Calculated properties

Q: What does HSE give for Tl2GeI4 (P21212)?
A: The calculated minimum direct energy gap is 2.92 eV.

Task: estimate the HSE06+D3 result for strontium trisulfide (#113).
Answer: calculated minimum direct energy gap 2.56 eV, calculated density 3.62 g cm⁻³ and energy relative to the most stable decomposition products 5 meV per atom

Task: estimate the HSE result for Ga₃CuP₂S₂ (#115).
Answer: calculated minimum direct energy gap 1.92 eV

Task: estimate the HSE result for AgNa₅Sb₂S₆ (#6).
Answer: calculated minimum direct energy gap 3.04 eV and calculated density 3.13 g cm⁻³

Q: What does r²SCAN give for Tl₆TeI₄ (#128)?
A: The calculated minimum direct energy gap is 1.78 eV.

Q: What does HSE give for PtGeSe (#29)?
A: The calculated minimum direct energy gap is 1.48 eV.

Q: What does HSE give for AlCN₂F (#47)?
A: The calculated minimum direct energy gap is 3.31 eV, the calculated density is 2.59 g cm⁻³ and the energy relative to the most stable decomposition products is 121 meV per atom.

Task: estimate the HSE result for CuSe₂Cl (#14).
Answer: calculated minimum direct energy gap 1.65 eV
In the lab, it shows an optical gap of 1.6 eV (single crystal, 298 K, spectral reflectance).

Q: What does r²SCAN+rVV10 give for bismuth(III) iodide (#63)?
A: The calculated minimum direct energy gap is 2.33 eV.
In the lab, BiI3 (R-3) shows a smallest direct gap of 1.96 eV (single crystal, spectroscopic ellipsometry).

Task: estimate the HSE result for cubic perovskite barium metastannate.
Answer: calculated minimum direct energy gap 3.05 eV, calculated density 7.21 g cm⁻³ and energy relative to the most stable decomposition products -27 meV per atom
Experimentally, it has a smallest direct gap of 3.1 eV (cubic perovskite, single crystal, optical transmission) and a density of 7.24 g/cm³ (cubic, 298 K).

Task: estimate the HSE result for antimony(III) bromide (#161).
Answer: calculated minimum direct energy gap 3.02 eV

Task: estimate the HSE result for Ge2TeS (Cm).
Answer: calculated minimum direct energy gap 1.01 eV

Task: estimate the HSE result for CsSbO₂ (#15).
Answer: calculated minimum direct energy gap 3.43 eV

Task: estimate the HSE result for SmKSe₂ (#166) (remark: 4f levels left out).
Answer: calculated minimum direct energy gap 3.34 eV

Q: What does r²SCAN give for Mg₂Li₂S₃ (#194)?
A: The calculated minimum direct energy gap is 4.41 eV.

Task: estimate the HSE result for NaPF6 (Fm-3m).
Answer: calculated minimum direct energy gap 9.80 eV